DFT results

Within PET-OMat-S (machine-learned potential), Ga$_6$PAs$_2$Sb$_3$ [Pm] is found to have an energy of formation of -0.21 eV/atom. Within MACE-MPA-0 (machine-learned potential), tantalum molybdenum sulfide (TaMoS$_4$) [P$\bar{3}$m1] (remark: doubtful: it includes the strain energy of another functional's geometry) is found to have an energy of formation of -0.94 eV/atom. Within SCAN, Li2TlBiCl6 [Fm-3m] (remark: doubtful: it includes the strain energy of another functional's geometry) is found to have an energy of formation of -1.12 eV/atom. Within MACE-MPA-0 (machine-learned potential), GaInAsSb [Pmm2] is found to have an energy of formation of -0.19 eV/atom. Within GGA-PBEsol, Pb2Rh2O5 [P4/mmm] (remark: doubtful) is found to have an energy of formation of -0.72 eV/atom. the Pt-Ga compound PtGa$_4$ [Fmmm] was studied in GGA-PBEsol, where its energy of formation equals -0.30 eV/atom. Within LAK, cesium platinum telluride (CsPt$_2$Te$_3$) [R$\bar{3}$m] is found to have an energy of formation of -0.78 eV/atom. Within PBE+D3(BJ), Al$_4$N$_3$P [P3m1] (remark: doubtful: the cell may not be fully relaxed) is found to have an energy of formation of -0.64 eV/atom. Within PET-OMat-S (machine-learned potential), cubic AlN [F$\bar{4}$3m] is found to have an energy of formation of -1.45 eV/atom. Measurements on AlN (P63mc) find a formation enthalpy of -318 kJ/mol (298 K, Kubaschewski thermochemical tables). Heusler AlFe$_2$Cr was studied in GGA-PBEsol, where its energy of formation equals -0.18 eV/atom. Within GGA-PBE, the Co-Ir-Al compound CoIrAl$_5$ [Cm] (remark: doubtful: it includes the strain energy of another functional's geometry) is found to have an energy of formation of -0.32 eV/atom. Within PET-OMat-S (machine-learned potential), indium antimonide (In$_3$Sb) [Pm$\bar{3}$m] is found to have an energy of formation of 0.01 eV/atom.